Simulation summary

Crystal, Space group, System, experiment, Theory, Remark, Result
cubic Er4FeNi6Ga6, Im-3m, -, -, GGA-PBE, -, a-axis length 8.258 Å
In2PAs, P-4m2, +0.5% biaxial strain in the (001) plane, -, PBE+D3(BJ), -, E_strained − E_unstrained 0.307 meV per atom; mean in-plane normal stress in the tension-positive convention 0.385 GPa
Sr2HfTiO6, Pmm2, "+2% uniaxial strain along [010], other dimensions held", -, GGA-PBEsol, -, E_strained − E_unstrained 4.796 meV per atom; longitudinal stress in uniaxial tension (+) or compression (−) 6.135 GPa
hexagonal Ge2SiC, P-6m2, -, -, r²SCAN, -, computed band-gap energy 0.00 eV
trigonal Mn5Tl3O14, P31m, -, -, PBE+U, -, average volume per atom 15.3 Å³ per atom
BaCaOS, Cmcm, -, -, GGA-PBEsol, doubtful, m_h* (harmonic average over directions) 0.825 m0
Ti2W5, Fmmm, +2% uniaxial strain along [100], -, PET-OMAD-S (machine-learned potential), -, E_strained − E_unstrained 3.999 meV per atom; longitudinal stress in uniaxial tension (+) or compression (−) 4.124 GPa
tetragonal Cu2ZnPbS4, I-4, -, -, PET-OMat-S (machine-learned potential), -, formation energy per atom -0.38 eV atom⁻¹
cubic La2FeAlO6, Fm-3m, -, -, LDA, -, magnetic moment 0.10 μB per atom
aluminium chloride, -, 2D form, -, r²SCAN, -, valence band maximum below the vacuum level 8.29 eV
BaCaTi2O6, Imm2, +1% biaxial strain in the (100) plane, -, GGA-PBEsol, -, electron band mass 0.88 m0
trigonal Sc2InN3, P-3m1, -1.2% biaxial strain in the (0001) plane, -, GGA-PBE, -, ε_⊥ (normal to the (0001) plane) 0.595 %
cubic titanium, Fm-3m, +0.8% uniaxial strain along [110], "unstrained Ti (P63/mmc): band gap = 0 eV (a metal, no gap)", GGA-PBEsol, -, computed band-gap energy 0.00 eV
defect chalcopyrite mercury gallium selenide, -, -1.5% uniaxial strain along [001], -, CHGNet 0.3.0+D3(BJ) (machine-learned potential), -, E_strained − E_unstrained 0.421 meV per atom; longitudinal stress in uniaxial tension (+) or compression (−) -0.322 GPa
tetragonal NiTi, I4/mmm, -, NiTi (P21/m): volume = 13.70 Å³/atom (diffraction), MEAM (force field), doubtful: it relaxed to a cell whose proportions differ from the given one's by over 8%, average volume per atom 13.5 Å³ per atom
PbSi, Pm-3m, -, -, GGA-PBEsol, -, computed band-gap energy 0.00 eV
tetragonal PdNiPb, P4/nmm, -, -, SevenNet-0 (machine-learned potential), -, lowest zone-centre optic mode frequency (negative when imaginary) 46.45 cm^-1
trigonal In2AlN3, P3m1, -, -, GGA-PBE, without LO-TO splitting, highest-frequency Γ mode without LO–TO splitting 744 cm^-1
La2MoN2O2, P-6m2, at 6 GPa, -, LAK, -, computed band-gap energy 0.00 eV
monoclinic SnCdGe2N4, Cm, -, -, WC, -, computed band-gap energy 0.18 eV
rhombohedral ordered Sn0.25Si0.75, R3, -, -, HSE06@PBE, -, computed band-gap energy 0.86 eV
tetragonal NaTaSO2, P4/mmm, -, -, WC, doubtful, m_h* (harmonic average over directions) 0.470 m0
orthorhombic TaVO4, Cmmm, -, -, GGA-PBEsol, -, D(E) averaged from about 0.2 eV below to about 0.2 eV above E_F 0.547 states/eV per atom; spin polarization around the Fermi energy 88.81 %; maximum spin magnetic moment on a single atom 1.361 μ_B
hexagonal MgCuO2, P-6m2, P3m1 order with 50% unlike pairs, -, LDA, -, average volume per atom 10.5 Å³ per atom
HfSiO4, I41md, at 10 GPa, HfSiO4 (amorphous) at ambient pressure: band gap = 6.0 eV, HSE06@PBE, -, computed band-gap energy 5.39 eV
L12 Ni3Fe, Pm-3m, -, -, GGA-PBE, -, formation energy per atom -0.10 eV atom⁻¹
RuNbN2, P2/m, on the lattice of TaNbN2, -, GGA-PBEsol, -, D(E) averaged from about 0.4 eV below to about 0.4 eV above E_F 0.581 states/eV per atom
orthorhombic Pd3Ag3Sn2, Pmm2, -, -, PET-MAD-S 1.6 (machine-learned potential), without LO-TO splitting, highest-frequency Γ mode without LO–TO splitting 177 cm^-1
cubic titanium nitride fluoride, F-43m, -, -, GW (G0W0 from PBE), -, computed band-gap energy 2.64 eV
tetragonal AgLiO, P4/mmm, -, -, GGA-PBEsol, -, formation energy per atom -0.96 eV atom⁻¹
Ni9Pt2Mn, P4/mmm, -, -, GGA-PBEsol, -, D(E) averaged from about 0.4 eV below to about 0.4 eV above E_F 1.353 states/eV per atom; spin polarization around the Fermi energy -44.67 %; maximum spin magnetic moment on a single atom 3.250 μ_B
HfMoN2, P4/mmm, -, -, PET-OMAD-S (machine-learned potential), -, Hill-averaged shear modulus G_H 136.9 GPa; E_Hill 359.6 GPa; c11 487.4 GPa; c12 311.0 GPa; c13 159.6 GPa; c33 657.2 GPa